First-principles data

Formula	Symmetry	Case	expt.	Method	Remark	Result
trigonal ordered SnS1.6Se0.4	P-3m1	-	SnS1.6Se0.4 (alloy, P-3m1): band gap = 1.9 eV (300 K, piezoreflectance)	vdW-DF-cx	-	calculated largest energy gap near the Fermi level 0.766 eV; calculated HOMO-LUMO energy gap ΔEHL 0.766 eV
trigonal LaScNi2Sn2	P-3m1	As atom occupying a Sn lattice site (As_{Sn}), x_As = 12.5%	-	r2SCAN	-	lattice parameter along the a axis 4.405 Å; c lattice constant 7.333 Å; average distance from the impurity site to the 10 nearest atoms 2.844 Å; per-atom volume change ΔV/V0 -1.940 %
rhombohedral Ca3NTe	R-3m	Br atom occupying a Te lattice site (Br_{Te}), 1 in every 7 substituted	-	rMS-RPBEl	doubtful: it includes the strain energy of another functional's geometry	substitutional energy 1.30 eV
tetragonal Pt3Cu4	I4/mmm	-	-	MEAM (force field)	-	K0 178 GPa
hexagonal TiMoN2	P6_3/mmc	neutral vacant Mo site (Va_{Mo}), 32 atoms per supercell	-	r2SCAN	-	N(E) within ~0.4 eV of EF 0.491 states/eV per atom
hexagonal MgLuScB6	P-6m2	-	-	r2SCAN+SOC	-	cell volume per atom 10.3 A^3/atom
AgZn2GaS4	-	slab cut parallel to the (100) plane, approximately 11 Å in thickness, {110}-oriented in the parent tetragonal frame, oxygen in place of the outermost sulfur	-	HISS+SOC	-	calculated minimum direct energy gap 3.622 eV
rhombohedral GaAl4AsSb4	R3m	(11-20) surface, 4.3 Å thin film	-	r2SCAN	-	calculated band-gap energy 1.77 eV